Calculated properties

| Crystal | Space group | System | Functional | Remark | Result | observed |
|---|---|---|---|---|---|---|
| NbNaS$_2$ | #187 | - | PET-MAD-S 1.6 (machine-learned potential) | - | formation energy -1.45 eV/atom | - |
| InAuTe$_2$ | #1 | - | rVV10 | - | formation energy -0.13 eV/atom | - |
| half-Heusler PbPtZr | - | - | GGA-PBEsol | - | volume 22.1 Å³/atom | - |
| Na2LiRhH6 | P-3m1 | +0.8% biaxial strain in the (0001) plane | PET-MAD-S 1.6 (machine-learned potential) | - | volume 11.7 Å³/atom | - |
| Sr2AuCoSi2 | P-4m2 | - | GGA-PBEsol | not the ground state | density of states within about 0.2 eV of the Fermi level 0.590 states/eV per atom; spin polarisation near the Fermi level -3.33 %; shear modulus (Hill average) 23.71 GPa; Young's modulus (Hill average) 55.26 GPa; elastic constant C11 94.42 GPa; elastic constant C12 12.20 GPa | - |
| rock-salt SrO | - | - | DD-RSH-CAM | - | calculated band gap 6.43 eV | band gap = 5.7 eV |
| Pd$_2$ZrSr | #123 | - | GGA-PBEsol | - | elastic constant C13 48.31 GPa; elastic constant C33 133.4 GPa; elastic constant C44 24.39 GPa; Drude plasma energy (mean over directions) 4.197 eV; Drude plasma energy (in the basal plane) 4.572 eV; Drude plasma energy (along c) 3.322 eV | - |
| MgPb4S5 | R3m | - | r²SCAN | - | lowest optical phonon at the zone centre (negative if imaginary) -25.33 cm⁻¹ | - |
| GaP | #107 | - | r²SCAN | - | volume 17.9 Å³/atom | GaP (F-43m): volume = 20.24 Å³/atom (diffraction) |
| rock-salt HfN | - | +1.8% shear strain between [001] and [110] | r²SCAN | without LO-TO splitting | highest zone-center phonon 494 cm-1 | - |
| AlZnAsSe | #160 | - | GGA-PBEsol | - | elastic Debye temperature 322.9 K | - |
| TaNb3As2P2 | Cm | -2.4% biaxial strain in the (001) plane | HSE03+SOC | - | volume 16.0 Å³/atom | - |
| NiMnTaTi | #216 | -0.5% biaxial strain in the (001) plane | PET-MAD-S 1.6 (machine-learned potential) | - | energy relative to the unstrained cell -0.166 meV/atom; mean in-plane stress, positive in tension 0.364 GPa | - |
| Al5P4Sb | Imm2 | - | GFN1-xTB (tight binding) | - | volume 21.9 Å³/atom | - |
| Al$_2$CuPtIr$_2$ | #5 | - | GGA-PBEsol | - | formation energy -0.49 eV/atom | - |
| B$_7$N$_5$Sb$_2$ | #119 | - | HSE | - | calculated band gap 0.00 eV | - |
| LiBeP | R-3m | - | PET-OMAD-S+D3(BJ) (machine-learned potential) | - | lowest optical phonon at the zone centre (negative if imaginary) 129.3 cm⁻¹; mean lattice thermal conductivity at 300 K 21.04 W/(m K); lattice thermal conductivity across the c axis at 300 K 24.99 W/(m K); lattice thermal conductivity along the c axis at 300 K 13.15 W/(m K); mean lattice thermal conductivity at 300 K with a single isotope of each element 21.35 W/(m K) | - |
| Si$_3$C | #186 | - | HSE | - | formation energy 0.31 eV/atom | - |
| Al4PAs2Sb | I-42m | - | PET-OMat-S (machine-learned potential) | - | bulk modulus 65 GPa | - |
| CaSrNBr | #164 | - | r2SCAN+rVV10+SOC | - | electron effective mass 0.74 m_e | - |
| GaKAsH | #156 | - | GGA-PBEsol | - | bulk modulus 34 GPa | - |
| ZnNiIrTi | #119 | - | SevenNet-l3i5 (machine-learned potential) | - | lowest optical phonon at the zone centre (negative if imaginary) 109.4 cm⁻¹ | - |
| Pb$_5$STe$_4$ | #12 | - | AM05 | - | calculated band gap 0.68 eV | - |
| WTiS$_2$Te$_2$ | #187 | -1% uniaxial strain along [11-20] | HSE | - | calculated band gap 0.00 eV | - |